Computed values

r2SCAN gives orthorhombic Ge1 Li1 Ni1 Ru1 [Pnma, orthorhombic] a formation energy from the elements of -0.28 eV atom⁻¹.

PBEsol predicts that hexagonal Ba1 Be1 P1 [P-6m2, hexagonal] has a formation energy from the elements of -0.70 eV atom⁻¹.

As measured, Ba1 In2 Se4 (Fddd) has a band gap of 2.62 eV (single crystal, 11 K, optical energy gap). HSE06 gives orthorhombic Ba1 In2 Se4 [Pnma, orthorhombic] a calculated smallest valence-to-conduction band separation at the same k-point of 1.27 eV.

r²SCAN+rVV10 gives Rb2K2I [P4/nmm] a formation energy from the elements of -0.66 eV atom⁻¹.

HSE06 predicts that YSBr [Pmmn] has a calculated bandgap energy of 3.86 eV.

HSE06 gives hexagonal Br9 Cs3 Ir2 [P63/mmc, hexagonal] a calculated smallest valence-to-conduction band separation at the same k-point of 2.84 eV and a calculated band gap including spin-orbit coupling of 2.61 eV.

r2SCAN predicts that trigonal Cu1 S2 Sc1 [P3m1, trigonal] has a crystal density of 3.95 g/cc and a decomposition energy (negative if stable) of -32 meV/atom.

HSE06 gives La2SnS5 [Pbam] a calculated smallest valence-to-conduction band separation at the same k-point of 0.73 eV and a calculated band gap including spin-orbit coupling of 0.58 eV.

PET-OMat, Reuss's bound at 300 K (on a structure that the potential relaxed and DFT didn't) gives cubic Mg1 N1 Ni3 [Pm-3m, cubic] a bulk modulus in the Reuss approximation at 300 K computed with a machine-learned force field of 165 GPa.

r2SCAN gives K2PbH2S3 [P1] a formation energy from the elements of -0.83 eV atom⁻¹.

r²SCAN+rVV10 predicts that hexagonal Sb1 Zr1 [P63/mmc, hexagonal] has a crystal density of 7.00 g/cc, a cohesive energy per atom of 5.19 eV atom⁻¹ and a density of states at the Fermi level of 0.655 per eV per atom.

PBEsol, for the best-conducting or the mean polarisation gives Au4Sn5 [I4/m] (wavelength: 633, thickness: 10) a lowest plasmon energy ħω_p (highest-conductivity or averaged polarization) of 12.04 eV.

r²SCAN+rVV10 predicts that monoclinic As4 In1 Li1 Si2 [Pc, monoclinic] has a net magnetic moment μ of 0.00 μB/atom.

r²SCAN+rVV10, averaged at 300 K predicts that Cs2ReI6 [Fm-3m] has an average hole effective mass of 1.13 m0.

r2SCAN predicts that monoclinic vanadium dioxide fluoride (VO2F) [Cc, monoclinic] has a largest squared coupling factor of the longitudinal thickness mode of 50.1 %, a piezoelectric charge coefficient d33 along the direction of its maximum of 45.9 pC/N, a largest e33 over all crystal orientations of 2.15 C m⁻², a g33,max of 295.7 mV m/N, a hydrostatic charge constant (dh) of 27.7 pC/N and a max. piezoelectric shear coefficient d_shear of 76.5 pC/N.

Boltzmann equation in PET-MAD, on a structure that the potential relaxed and DFT didn't predicts that trigonal Cr3 Mg1 Na4 O12 [P-3, trigonal] (temperature: 300) has a mean relative phonon linewidth at 300 K (BTE, machine-learning potential) of 13.3 %.

r2SCAN predicts that Ba2HgGe2 [Cmmm] has a net magnetic moment μ of 0.00 μB/atom.

r²SCAN+rVV10 gives hexagonal Be1 Ca1 Si1 [P63/mmc, hexagonal] a net magnetic moment μ of 0.00 μB/atom.

PBEsol predicts that trigonal C1 Cl2 Nb1 Ti1 [P3m1, trigonal] (wavelength: 633, thickness: 10) has a smallest eigenvalue of the plasma frequency tensor of 0.29 eV, a reflectivity at 633 nm of 37 %, a plasmonic figure of merit −ε′/ε″ at 633 nm of 0.00, a L* of 64, an a* (+ red, − green) of 2 and a CIE 1976 colour parameter b* of 5.

r2SCAN gives MgRh4Ir4 [I4/mmm] a mean atomic volume of 14.2 Å^3/atom.

HSE06 gives orthorhombic Ba1 Cd1 Sb2 Sr1 [Cmc21, orthorhombic] a calculated bandgap energy of 1.02 eV.

r2SCAN predicts that rhombohedral Ir3 Se1 Te5 [R3, rhombohedral] has a formation energy from the elements of -0.30 eV atom⁻¹.

r²SCAN+rVV10 predicts that tetragonal Ga1 Li1 Po2 [P-4m2, tetragonal] has a crystal density of 6.42 g/cc and a cohesive energy per atom of 2.84 eV atom⁻¹.

HSE06 gives K4LiTa3O10 [P63mc] a calculated smallest valence-to-conduction band separation at the same k-point of 4.01 eV and a calculated band gap including spin-orbit coupling of 4.00 eV.

r²SCAN, harmonic predicts that tetragonal Ac1 Al2 La1 O6 [P4/mmm, tetragonal] (at: M) has a r2SCAN frequency of the lowest optical mode at Γ (negative values denote imaginary frequencies) of 91 1/cm, a highest q = 0 phonon frequency from the analytic part of the r2SCAN dynamical matrix of 692 1/cm, a r2SCAN frequency of the softest cell-doubling mode (imaginary shown as negative) of 58 1/cm, a frequency of the leading phonon instability in r²SCAN (negative, 0 if no mode is unstable) of 0 1/cm, a highest phonon frequency calculated with r2SCAN of 766 1/cm and a r²SCAN mean phonon frequency of 366 1/cm.

linear response in r²SCAN predicts that TbSc4S5 [P63/mmc] has an electron-phonon coupling constant λ of 0.40.

r²SCAN, of the electrons alone predicts that AgC2O2 [C2/m] has an optical birefringence of 0.517 and a refractive index n of 2.086.

at 0 K, r²SCAN gives orthorhombic La1 Nb1 O6 Ti1 [P212121, orthorhombic] a largest clamped electro-optic coefficient of 5.56 pm/V, a maximum clamped electro-optic figure of merit n³r of 65.4 pm/V and a maximum clamped EO figure of merit n³r/εr (εr in the field direction) of 1.13 pm/V.

an independent-particle absorption spectrum (r²SCAN+rVV10, shifted to HSE06's gap) predicts that tetragonal Ag1 F5 Sn1 [I-4, tetragonal] has an electronic contribution to the relative permittivity at the independent-particle level of 2.30, an Abbe number (νd) of 47.7, a spread in the absorption edge across light polarizations of 0.14 eV and a calculated energy of the absorption threshold above the fundamental gap of 0.35 eV.

derived from r²SCAN and from Eliashberg theory (on PBEsol's linear response) gives LiAuSn [P63/mmc] a Bc(0 K) of 8 mT.

a learned potential, which relaxed it where DFT didn't predicts that tetragonal B1 Ni2 P1 Sr1 [I4mm, tetragonal] has a volume after relaxation with a machine-learning potential only of 15.22 Å^3/atom, a formation energy after relaxation with a machine-learned potential only of -0.515 eV atom⁻¹ and an energy above the convex hull after relaxation with a machine-learned potential alone of 183 meV/atom.

r2SCAN gives orthorhombic Au1 Na1 Sn1 [Pnma, orthorhombic] an Allen-Dynes logarithmic average frequency ωln calculated with the r2SCAN functional of 7.2 meV and a λ⟨ω²⟩ (r2SCAN) of 36 meV².